DFT results

Formula & Symmetry & Theory & Remark & Result & observed \\
\hline
trigonal BaCoPuO6 & P-31c & DFT-HSE06 & - & computed lowest direct bandgap 2.52 eV & - \\
rhombohedral SnSe2 & R-3m & GW (G₀W₀@r2SCAN) & - & computed lowest direct bandgap 1.44 eV; QP renormalization factor Z_VBM 0.75; quasiparticle residue at the bottom of the conduction band 0.78; computed E_g^SOC 1.15 eV; computed SOC-corrected minimum direct gap 1.36 eV & SnSe2 (CdI2 type, P-3m1): smallest direct gap = 1.62 eV (single crystal, 300 K, forbidden direct transitions, optical absorption edge); SnSe2 (phase not stated): band gap = 1.0 eV (single crystal, indirect, forbidden transitions, optical absorption) \\
Cs2U2SnTe6 & C2/m & DFT-HSE06 & - & computed lowest direct bandgap 1.51 eV & - \\
tetragonal CdP2 & I4122 & DFT-HSE06 & - & computed lowest direct bandgap 2.16 eV; computed E_g^SOC 1.36 eV & CdP2 (P43212): band gap = 2.02 eV (single crystal, 293 K), band gap = 2.06 eV (single crystal, 300 K) \\
triclinic SeS2 & P1 & DFT-HSE06 & - & computed lowest direct bandgap 2.19 eV; computed E_g^SOC 2.08 eV & - \\
tetragonal BaSrSeF2 & P4mm & DFT-HSE06 & - & computed lowest direct bandgap 3.46 eV; computed E_g^SOC 3.31 eV; computed SOC-corrected minimum direct gap 3.31 eV & - \\
monoclinic Ag2Al2GeO6 & C2/m & DFT-HSE06 & - & computed lowest direct bandgap 3.07 eV; computed E_g^SOC 2.99 eV & - \\
tetragonal OsO4 & I-42m & DFT-HSE06 & - & computed lowest direct bandgap 4.77 eV; computed E_g^SOC 4.50 eV; computed SOC-corrected minimum direct gap 4.69 eV & - \\
monoclinic KNaBa2(BO3)2 & C2/m & DFT-r2SCAN & - & computed lowest direct bandgap 4.14 eV & - \\
tetragonal Ta2Co2AlSb & I-42d & GW (G₀W₀@r2SCAN) & - & computed lowest direct bandgap 1.22 eV; QP renormalization factor Z_VBM 0.74; quasiparticle residue at the bottom of the conduction band 0.76; computed E_g^SOC 1.16 eV; computed SOC-corrected minimum direct gap 1.16 eV & - \\
hexagonal Sm3CuSnS7 & P63 & DFT-HSE06 & 4f levels left out & computed lowest direct bandgap 2.66 eV; computed E_g^SOC 2.64 eV; computed SOC-corrected minimum direct gap 2.64 eV & - \\
LiAg2Bi3S6 & C2/m & DFT-HSE06 & - & computed lowest direct bandgap 1.88 eV; computed E_g^SOC 0.75 eV; computed SOC-corrected minimum direct gap 1.35 eV & - \\
monoclinic ZnMnF4 & P21/c & DFT-HSE06 & - & computed lowest direct bandgap 4.48 eV & - \\
tetragonal Cs2SnBr5F & I4mm & DFT-HSE06 & - & computed lowest direct bandgap 2.82 eV; computed E_g^SOC 2.75 eV; computed SOC-corrected minimum direct gap 2.75 eV & - \\
monoclinic Cd4SiS6 & Cc & DFT-HSE06 & - & computed lowest direct bandgap 2.55 eV; computed E_g^SOC 2.55 eV & band gap = 2.75 eV (monoclinic) \\
orthorhombic Tm2MoSbO8 & Cmmm & r2SCAN+U & 4f levels left out & computed lowest direct bandgap 2.73 eV; computed E_g^SOC 2.60 eV & - \\
triclinic C7H9NO2S & P1 & DFT-HSE06 & - & computed lowest direct bandgap 5.11 eV; computed E_g^SOC 5.10 eV & - \\
monoclinic Na2NiIrO4 & P2/m & DFT-HSE06 & - & computed lowest direct bandgap 1.65 eV & - \\
monoclinic TlMnNpSe3 & P21/m & DFT-HSE06 & - & computed lowest direct bandgap 1.77 eV & - \\
rhombohedral Pr2H4S & R-3m & DFT-r2SCAN & 4f levels left out & computed lowest direct bandgap 1.84 eV & - \\
monoclinic CaCuO2 & C2/m & DFT-HSE06 & - & computed lowest direct bandgap 3.94 eV & - \\
BeB2H6 & Ibam & DFT-HSE06 & - & computed lowest direct bandgap 6.57 eV; computed E_g^SOC 6.51 eV & - \\
BaMnSnS4 & Fdd2 & DFT-HSE06 & - & computed lowest direct bandgap 3.17 eV; computed E_g^SOC 3.17 eV & band gap = 1.9 eV (orthorhombic) \\
tetragonal K3Mn2Cl7 & I4/mmm & DFT-HSE06 & - & computed lowest direct bandgap 5.61 eV & - \\